Calculated properties

Crystal, Space group, Case, lab value, Theory, V_0 (PBEsol) [Å³/atom], E_form at the PBEsol level [eV atom⁻¹]
TaC, P63/mmc, compare: structure, "TaC (Fm-3m): volume = 11.04 Å³/atom (diffraction), formation enthalpy = -146.5 kJ/mol (298 K)", DFT-PBEsol, 11.11, -0.619